Mn2FeCo (Immm), +1.6% biaxial strain in the (001) plane / MEAM (force field) / mean atomic volume: 12.0 A^3/atom
LiCd2Al2 (P4/nmm) / PBEsol / mean atomic volume: 20.9 A^3/atom
NbO (niobium(II) oxide) (Pm-3m), under biaxial strain of +2% in the (001) plane / MACE-MPA-0 (machine-learned potential) / mean atomic volume: 13.1 A^3/atom [measured: unstrained NbO (Pm-3m): volume = 12.44 Å³/atom (diffraction)]
Sn2S3Te (R-3m), +1% uniaxial strain along [11-20] / PET-OMAD-S (machine-learned potential) / mean atomic volume: 25.3 A^3/atom
Ga2NP (P3m1), at 5 GPa / SevenNet-l3i5 (machine-learned potential) / mean atomic volume: 15.3 A^3/atom
Li4Cr3ZnO8 (R-3m) / PBE+U / mean atomic volume: 9.2 A^3/atom
Na2Cu2TeO6 (C2/m) / SevenNet-0 (machine-learned potential) / mean atomic volume: 12.9 A^3/atom [measured: volume = 12.23 Å³/atom (200 K, diffraction)]
CdZnCl4 (C2/m) / r2SCAN+D3(BJ) / mean atomic volume: 22.9 A^3/atom